Simulation summary

r²SCAN run on KTcO(PO4) (space group No. 43) finished: maximum local magnetic moment = 1.11 Bohr magnetons, volume magnetization μ0M = 0.00 T, energy by which FM order is favored over the best competing order = -283 meV per magnetic atom
GGA-PBE run on U2AsN2 (space group P-3m1) finished: maximum local magnetic moment = 1.17 Bohr magnetons, volume magnetization μ0M = 0.40 T, magnitude of the spin polarization at the Fermi level = 93 %, energy by which FM order is favored over the best competing order = 22 meV per magnetic atom [observed: ordered moment 1.6 μB (for U, 4 K, neutron diffraction)]
r²SCAN run on beryllium technetium nitride (Be2TcN3) (space group No. 8) finished: maximum local magnetic moment = 0.45 Bohr magnetons, volume magnetization μ0M = 0.00 T, magnitude of the spin polarization at the Fermi level = 0.0 %, energy by which FM order is favored over the best competing order = -136 meV per magnetic atom
r²SCAN run on intermetallic Mn4RhBi4 (space group No. 194) finished: maximum local magnetic moment = 4.23 Bohr magnetons, volume magnetization μ0M = 0.94 T, magnitude of the spin polarization at the Fermi level = 17 %, energy by which FM order is favored over the best competing order = 108 meV per magnetic atom
r2SCAN+U run on KNa2FeF6 (space group Fm-3m) (remark: the magnetic order is undecided) finished: maximum local magnetic moment = 4.08 Bohr magnetons, volume magnetization μ0M = 0.00 T, energy by which FM order is favored over the best competing order = 0.0 meV per magnetic atom
r²SCAN run on FeIrGeAs (space group No. 11) finished: maximum local magnetic moment = 2.16 Bohr magnetons, volume magnetization μ0M = 0.00 T, magnitude of the spin polarization at the Fermi level = 0.0 %, energy by which FM order is favored over the best competing order = -154 meV per magnetic atom
GGA-PBE run on CrP2O6 (space group No. 98) finished: maximum local magnetic moment = 2.98 Bohr magnetons, volume magnetization μ0M = 0.18 T, energy by which FM order is favored over the best competing order = 1 meV per magnetic atom
r2SCAN+rVV10 run on gadolinium bismuth iodide (GdBiI6) (space group No. 148) finished: maximum local magnetic moment = 7.01 Bohr magnetons, volume magnetization μ0M = 0.25 T, energy by which FM order is favored over the best competing order = 0.0 meV per magnetic atom
r²SCAN run on lithium iron hydride (Li2FeH7) (space group No. 42) finished: maximum local magnetic moment = 0.82 Bohr magnetons, volume magnetization μ0M = 0.00 T, energy by which FM order is favored over the best competing order = -3 meV per magnetic atom
r2SCAN+U run on rubidium nickel gold oxide (Rb5Ni2Au3O10) (space group No. 1) (remark: the magnetic order is undecided) finished: maximum local magnetic moment = 0.84 Bohr magnetons, volume magnetization μ0M = 0.05 T, energy by which FM order is favored over the best competing order = 0.0 meV per magnetic atom
r2SCAN+U run on manganese vanadium fluoride (MnVF4) (space group No. 65) finished: maximum local magnetic moment = 4.27 Bohr magnetons, volume magnetization μ0M = 0.30 T, energy by which FM order is favored over the best competing order = -8.9 meV per magnetic atom
r²SCAN run on Mn2AsSe (space group No. 141) (remark: the magnetic order is undecided) finished: maximum local magnetic moment = 4.24 Bohr magnetons, volume magnetization μ0M = 1.37 T, magnitude of the spin polarization at the Fermi level = 66 %, energy by which FM order is favored over the best competing order = 3 meV per magnetic atom
r²SCAN run on intermetallic Sc2ZnAl3 (space group No. 194) finished: maximum local magnetic moment = 0.18 Bohr magnetons, volume magnetization μ0M = 0.07 T, magnitude of the spin polarization at the Fermi level = 12 %, energy by which FM order is favored over the best competing order = 2 meV per magnetic atom
r²SCAN run on CuFeSeS (space group P2) finished: maximum local magnetic moment = 3.22 Bohr magnetons, volume magnetization μ0M = 0.00 T, energy by which FM order is favored over the best competing order = -411 meV per magnetic atom
r²SCAN run on MnAsTe (space group No. 14) finished: maximum local magnetic moment = 3.98 Bohr magnetons, volume magnetization μ0M = 0.65 T, magnitude of the spin polarization at the Fermi level = 100 %, energy by which FM order is favored over the best competing order = 20 meV per magnetic atom
r2SCAN+U run on thallium copper molybdenum fluoride (Tl2CuMoF6) (space group No. 225) (remark: the magnetic order is undecided) finished: maximum local magnetic moment = 1.76 Bohr magnetons, volume magnetization μ0M = 0.00 T, energy by which FM order is favored over the best competing order = -1 meV per magnetic atom